Calculated properties

PET-OMat-S (machine-learned potential) predicts that Cd₃Hg₂STe₄ in R3m (remark: without LO-TO splitting) has a highest Γ-point phonon frequency of 227 cm-1. SevenNet-l3i5+D3(BJ) (machine-learned potential) predicts that Sr₂NF in Fd3̄m has a mean atomic volume of 18.7 Å³/atom. As measured, unstrained Fe3Pt (ordered fcc, Pm-3m) has an ordered moment of 2.7 μB (for Fe). LAK predicts that L12-ordered Fe₃Pt (biaxially strained by +1% in the (111) plane, cell otherwise fixed) has a near-Fermi-level density of states (DOS, window half-width ≈ 0.2 eV) of 0.852 states/eV per atom, an average v_F of 3.104 10⁵ m/s, a spin polarization near the Fermi level of -79.03 % and a largest single-site spin moment (m_max) of 3.173 μB. vdW-DF-cx gives MnIr₂Ga₄ in R3̄m a near-Fermi-level density of states (DOS, window half-width ≈ 0.2 eV) of 0.322 states/eV per atom, a spin polarization near the Fermi level of -17.57 % and a largest single-site spin moment (m_max) of 3.164 μB. hybrid DFT (HSE06) predicts that CoPd₄Ni₂Ag in P4mm (fixed CoPd₄Ni₂Cu cell) has a net magnetization of 0.71 μ_B/atom. AM05 gives VRh₂ in I4/mmm a formation enthalpy of -0.28 eV atom⁻¹. When unstrained Ag (Fm-3m) is measured, the band gap is 0 eV (a metal, no gap). hybrid DFT (HSE06) gives face-centered cubic Ag (-1.5% (111) biaxial strain) a calculated electronic band gap of 0.00 eV. DFT (r2SCAN) predicts that AgC₂N₃ in Cmcm (-1% uniaxial strain parallel to [001]) has a mean transverse strain ε_trans of 0.453 %. GW (G0W0@PBE) gives InAlS₃ in R3c (+2% (0001) biaxial strain) a calculated minimum direct band gap of 2.458 eV. DFT (r2SCAN) gives Ni2AgCu2Al5 in C2/m (+2.4% biaxial strain in the (010) plane) a lattice parameter a of 12.40 Å, a unit cell dimension b of 3.977 Å, a cell length c of 6.977 Å, a volumetric mass density of 5.615 g/cm³, a mean nearest-neighbour (NN) spacing of 2.480 Å and a shortest Ni nearest-neighbour distance of 2.424 Å. MS2 gives H₈N₂ClF in F4̄3m (under an applied pressure of 7.5 GPa) a mean atomic volume of 6.7 Å³/atom. PET-OMat-S (machine-learned potential) gives TaCu2In in P4/mmm a formation enthalpy of 0.10 eV atom⁻¹. DFT-PBEsol gives GaPbIO₆ in P312 a reciprocal of the direction-averaged inverse hole effective mass of 0.633 m_e, an arithmetic mean of the Voigt and Reuss shear moduli of 44.85 GPa, a Young's modulus (Voigt–Reuss–Hill average) of 117.5 GPa, a second-order elastic constant C11 of 210.6 GPa and a second-order elastic constant C12 of 104.4 GPa. N12 predicts that Hg₆SSe₂Te₃ in Pmm2 has an arithmetic mean of the Voigt and Reuss shear moduli of 13.91 GPa, a Young's modulus (Voigt–Reuss–Hill average) of 37.58 GPa, a Poisson's ratio ν_H in the Hill approximation of 0.350, a longitudinal wave velocity of the polycrystalline aggregate of 2.795 km s⁻¹, a v_t (polycrystal) of 1.341 km s⁻¹ and a Debye characteristic temperature from elastic data of 141.7 K. DFT (r2SCAN) gives Ga3B2SbN3As3 in P31m (at 4.5 GPa) a mean atomic volume of 14.3 Å³/atom. DD-RSH-CAM gives BaHfN₂O₈ in P3̄m1 a calculated electronic band gap of 7.12 eV. DFT (LDA) gives Al₂SeS in P2₁/m (fixed Ga₂SeS cell) (remark: doubtful) an electron band mass of 0.38 m_e. DFT (r2SCAN) gives Fe₅Co₂Pt in F222 (fixed Fe₅Co₂Ni cell) a near-Fermi-level density of states (DOS, window half-width ≈ 0.2 eV) of 0.709 states/eV per atom, a spin polarization near the Fermi level of -66.28 % and a largest single-site spin moment (m_max) of 2.831 μB. Experimentally, unstrained CuInTe2 (I-42d) has a band gap of 0.95 eV. hybrid DFT (HSE06) predicts that CuInTe₂ in Pmn2₁ (biaxially strained by +3% in the (001) plane, cell otherwise fixed) has a calculated electronic band gap of 0.33 eV. SevenNet-l3i5 (machine-learned potential) predicts that ScMo₂B₆ in P6/mmm (remark: without LO-TO splitting) has a highest Γ-point phonon frequency of 857 cm-1. DFT (r2SCAN) gives CaLaY₂Te₄ in Imma (ordered, space group Imma, 62% unlike pairs) a calculated electronic band gap of 0.00 eV. B1WC gives SnGeSSe₃ in P2₁/m (biaxially strained by +4.5% in the (100) plane, cell otherwise fixed) a calculated minimum direct band gap of 1.303 eV. hybrid DFT (HSE06) gives LaMn₂Si₂N in Cmmm (+1% uniaxial strain parallel to [100]) a largest single-site spin moment (m_max) of 3.089 μB. rVV10 predicts that TaNb₂Se₆H₃ in Cm (ordered, space group Cm, 67% unlike pairs) has a mean atomic volume of 17.4 Å³/atom.